Computed values

1. hexagonal Al3DyC3 (space group P6_3/mmc), neutral vacancy on the carbon sublattice (V_C) (5-fold site), 42-atom cell: HSE06 (remark: doubtful: the cells may be in different spin or electronic states, so their differences needn't come from the stated change) density of states N(E) averaged over approximately EF ± 0.4 eV 0.099 states/eV per atom, spin polarisation in the vicinity of the Fermi level 5.69 %, net spin magnetisation per cell 30.67 Bohr magnetons, maximum site-projected spin moment 5.011 Bohr magnetons
2. cubic MnRb2I6 (space group Fm-3m): PBEsol+SOC maximum site-projected spin moment 3.317 Bohr magnetons, largest magnitude of the atomic orbital moment μL 0.098 Bohr magnetons
3. tetragonal Al2RhZr (space group P4/mmm), tin substitutional on aluminum (Sn_Al), 1 in 16: r2SCAN energy of substitution 0.91 eV
4. triclinic Cd7Se3Te4 (space group P1), bromine substitutional on tellurium (Br_Te) (site 2 of 4), 1 in 8: PET-OMat-S (machine-learned potential) energy of substitution -0.24 eV
5. In2ZnPdPt2Hf3, (010) surface slab, about 13 Å thick ({10-10} on the underlying hexagonal axes), with Cd for the outermost In: vdW-DF-cx work function φ 3.90 eV
6. hexagonal Co4WTa (space group P6_3mc): EAM (force field) elastic stiffness constant C44 55.54 GPa, Poisson's ratio νH in the Hill approximation 0.350, longitudinal sound speed in the polycrystalline material 4.823 km s⁻¹, aggregate shear-wave velocity VS 2.316 km s⁻¹, θD from elastic constants 330.3 K
7. monoclinic Al3GaSb4 (space group Cc), neutral vacancy on the aluminum sublattice (V_Al) (site 3 of 3), 32-atom cell, from the pure elements: OFR2 (remark: doubtful: it includes the strain energy of another functional's geometry) formation energy E_f 2.83 eV
8. tetragonal Zn4O3S (space group I-42m), chlorine substitutional on sulfur (Cl_S), 1 in 4: HSE06 calculated width of the largest electronic gap close to EF 1.972 eV, calculated energy separation between the highest filled and lowest empty states 0.000 eV
9. monoclinic Sn2Ag3Au4 (space group C2/m), (110) face, 7.7 Å film: PBEsol work function φ 4.61 eV
10. rock-salt CrN (space group Fm-3m): r2SCAN+rVV10 (remark: not the ground state) density of states N(E) averaged over approximately EF ± 0.2 eV 0.444 states/eV per atom, average Fermi velocity 2.330 10⁵ m/s, spin polarisation in the vicinity of the Fermi level 82.78 %, maximum site-projected spin moment 2.862 Bohr magnetons [observed: ordered moment = 2.4 μB (for Cr, in the orthorhombic phase below the Néel point, by neutron diffraction)]
11. monoclinic Sn2CdPbS4 (space group Pm), neutral vacancy on the sulfur sublattice (V_S) (next to 4 Pb and 2 Sn), 32-atom cell, from the pure elements: rVV10 formation energy E_f 2.24 eV
12. monoclinic PbThI5Br (space group Cc), tantalum substitutional on thorium (Ta_Th), 1 in 4: PBEsol net spin magnetisation per cell 1 Bohr magnetons, maximum site-projected spin moment 0.514 Bohr magnetons
13. Sr3MgIn (space group Cmcm): PBEsol θD from elastic constants 199.1 K
14. β-tellurium trioxide, silicon substitutional on tellurium (Si_Te), 1 in 8: r2SCAN unit-cell parameter a 4.909 Å, unit-cell edge length c 12.97 Å, mean distance between the dopant and its 6 nearest neighbours 1.780 Å, per-atom volume change ΔV/V0 -1.819 %
15. Ba2AuCu (space group Amm2), (010) surface, 9.1 Å film: HSE03 calculated energy band gap 0.00 eV
16. monoclinic GaInS2 (space group C2/c): MGGAC mh* (harmonic average over directions) 0.289 m_0
17. trigonal V5Nb (space group P-3m1), (10-10) face, 3.7 Å film: SOGGA work function φ 4.20 eV
18. Ru2O5 (space group C2/m), (001) surface, 9.7 Å film: PBEsol density of states N(E) averaged over approximately EF ± 0.2 eV 0.615 states/eV per atom
19. tetragonal CuTi3 (space group P4/mmm), (110) face, 6.1 Å film: LDA calculated energy band gap 0.00 eV
20. hexagonal Ti2Si (space group P-62m): PBEsol density of states N(E) averaged over approximately EF ± 0.2 eV 0.583 states/eV per atom
21. U2N3 (space group P-3m1), (10-11) surface, 8.3 Å film: LDA density of states N(E) averaged over approximately EF ± 0.2 eV 1.673 states/eV per atom, spin polarisation in the vicinity of the Fermi level 61.79 %, maximum site-projected spin moment 1.591 Bohr magnetons
22. L12 Cu3Pd (space group Pm-3m), tantalum substitutional on copper (Ta_Cu), 1 in 24: N12 (remark: doubtful: it includes the strain energy of another functional's geometry) energy of substitution 0.05 eV
23. tetragonal PtLa4 (space group I4/m), neutral interstitial oxygen (O_i), 25-atom cell: r2SCAN maximum displacement of a host atom from its unrelaxed position 0.369 Å
24. monoclinic Ta2AlLaO8 (space group Cm), neutral aluminum-on-tantalum antisite (Al_Ta) (site 2 of 2), 24-atom cell: HISS calculated width of the largest electronic gap close to EF 3.015 eV, calculated energy separation between the highest filled and lowest empty states 2.454 eV
25. rhombohedral Cu2MgBa (space group R-3m), (11-20) face, 9.0 Å film: HSE06 (remark: doubtful: it includes the strain energy of another functional's geometry) surface energy per unit area 0.65 J/m^2
26. hexagonal Ni6Pt2LaCaB2 (space group P6/mmm), neutral calcium-on-platinum antisite (Ca_Pt), 36-atom cell: r2SCAN+rVV10 (remark: doubtful: the average over energy may be far from the value at the Fermi level itself, and can even change the other way) density of states N(E) averaged over approximately EF ± 0.4 eV 0.375 states/eV per atom
27. rhombohedral In2Zn2S5 (space group R3m), 2D slab, 1 layer: PET-OMAD-S+D3(BJ) (machine-learned potential) formation enthalpy -0.62 eV/atom
28. Ru2RhNi2Al5 (space group P4mm), (110) surface, 8.4 Å film: TM density of states N(E) averaged over approximately EF ± 0.2 eV 0.577 states/eV per atom
29. BaInCrF6 (space group P3m1), Zn substituting for In, 1 in 6: HSE06 calculated width of the largest electronic gap close to EF 2.114 eV, calculated energy separation between the highest filled and lowest empty states 2.114 eV, net spin magnetisation per cell 19 Bohr magnetons, maximum site-projected spin moment 2.574 Bohr magnetons
30. Ni5AlSe2, sheet: r2SCAN work function φ 4.91 eV
31. tetragonal PdFe4Hf5 (space group P4/mmm), (101) face, 6.0 Å film: r2SCAN work function φ 3.93 eV
32. orthorhombic Ag2CoNb4 (space group Cmmm): SOGGA11 density of states N(E) averaged over approximately EF ± 0.4 eV 1.102 states/eV per atom, mixing enthalpy with respect to P6/mmm Nb4Co3 and P6/mmm Nb4Ag3 60.66 meV per atom